Computed values

| compound | symmetry | case | observed | theory | remark | atomic volume [Å3/atom] |
|---|---|---|---|---|---|---|
| AgFe2SbTe4 | I-42m | - | - | r2SCAN | not the ground state; doubtful: two programs disagree under PBEsol | 31 |
| HfFeIr2Co2Ga2 | P-4m2 | - | - | PBEsol | - | 13 |
| Mg3Sc2Co2 | C2/m | -0.8% uniaxial strain along [001] | - | PET-OMat-S (machine-learned potential) | - | 19 |
| ZrPt2S6 | C2/m | - | - | r2SCAN+rVV10 | - | 20 |
| Rn | Im-3m | external pressure of 6 GPa | - | LDA+SOC | - | 40 |
| ZrAgGe | P4/nmm | - | - | MACE-MPA-0 (machine-learned potential) | - | 19 |
| C6H10Cl4N4Pt | P-1 | external pressure of 6 GPa | C6H10Cl4N4Pt (P-1) at ambient pressure: volume = 12.77 Å³/atom (293 K, diffraction) | rVV10 | - | 10 |
| C6H14O5 | C2 | - | volume = 7.92 Å³/atom (296 K, diffraction) | rVV10 | - | 8 |
| Zn4P | Pm-3m | - | - | PBEsol | - | 20 |
| InAl7N2P6 | Pmm2 | +1.2% uniaxial strain along [010] | - | r2SCAN | - | 18 |
| Cd2HgS3 | P3m1 | - | - | r2SCAN | - | 26 |
| C7H10O5 | P21 | external pressure of 6 GPa | C7H10O5 (P21) at ambient pressure: volume = 9.03 Å³/atom (100 K, diffraction) | rVV10 | - | 7 |
| ZnGa2SnO6 | R3 | - | - | PET-MAD-S 1.6 (machine-learned potential) | - | 10 |
| CuZnGaSe3 | Cc | - | - | PBEsol | - | 22 |
| La4Au3Zn | Pmm2 | - | - | PBEsol | - | 26 |
| Ni2PdIn2 | P3m1 | - | - | PBEsol | - | 16 |
| Cd2AsCl | R3m | - | - | r2SCAN | - | 30 |
| La2IrO5 | I4/m | - | - | r2SCAN | - | 15 |
| Cd3PtGa3Ge2 | P-62m | external pressure of 3 GPa | - | LAK | - | 19 |
| Ir3Al | I4/mcm | (001) plane strained biaxially by +2% | - | PET-MAD-S 1.6 (machine-learned potential) | - | 14 |
| Au6In5Bi | R32 | - | - | HSE06 | - | 23 |
| Sr2Pt3AuSn4 | P-4m2 | - | - | SevenNet-l3i5 (machine-learned potential) | - | 24 |
| Sc5Sb4Se | I4/m | - | - | SOGGA | - | 23 |
| NiAg2Mn2O6 | R3 | external pressure of 4 GPa | - | HSE06 | - | 11 |